Simulation summary

Task: estimate the r²SCAN result for the (010) face of Ag2Pd3Sn in C2/m, No. 12 (6.2 Å thin film).
Answer: mean density of states in a window of roughly ±0.2 eV centred on EF 0.438 states/eV per atom

Q: What does SevenNet-l3i5 (machine-learned potential) give for Sc6N5 in C2/m?
A: The K0 is 162 GPa.

Q: What does HSE give for AuCu3 in I4/mmm, No. 139 (remark: doubtful: it includes the strain energy of another functional's geometry)?
A: The formation enthalpy is -0.06 eV atom⁻¹.
As measured, AuCu3 (Pm-3m) has a formation enthalpy of -29 kJ/mol, or -0.074 eV/atom (320 K).

Task: estimate the GGA-PBEsol result for the (110) face of AuGaTe3 in P-1, No. 2 (13.3 Å thin film).
Answer: average nearest-neighbor distance ⟨dNN⟩ 2.615 angstrom, extent of the slab's atomic coordinates along the surface normal 12.80 angstrom and minimum distance between any two atoms 2.487 angstrom

Q: What does r²SCAN give for NaGaAs in C2/m, No. 12?
A: The mean atomic volume is 23.2 Å³ per atom.

Task: estimate the r²SCAN+D3(BJ) result for a neutral vacant Cu site in CuAlF6 in R-3, No. 148 (vs. pure elements, 32 atoms/cell) (remark: doubtful: it includes the strain energy of another functional's geometry).
Answer: formation enthalpy 10.29 eV

Q: What does DFT-LDA give for the (11-20) surface of NiAg2Al5 in R3m (5.7 Å film) (remark: doubtful: it includes the strain energy of another functional's geometry)?
A: The surface energy γ is 1.32 J m⁻².

Task: estimate the PET-OMat-S (machine-learned potential) result for In6Ga4As3P3Sb4 in C222, No. 21.
Answer: K0 48 GPa

Task: estimate the r²SCAN+SOC result for Sn substituting for Zr in ZrTi2TaN4 in P2/m, No. 10 (1 in every 4 substituted).
Answer: ΔE_sub 6.51 eV

Task: estimate the HSE result for a neutral vacant Pd site in IrPdSi in F-43m, No. 216 (vs. pure elements, 48 atoms/cell) (remark: doubtful: it includes the strain energy of another functional's geometry).
Answer: formation enthalpy 2.45 eV

Q: What does GGA-PBEsol give for Ta3NbNi4 in I4mm, No. 107?
A: The mean atomic volume is 14.1 Å³ per atom.

Q: What does r²SCAN+SOC give for the (11-20) face of LaZnSi in P-6m2, No. 187 (23.0 Å thin film)?
A: The mean density of states in a window of roughly ±0.2 eV centred on EF is 0.721 states/eV per atom.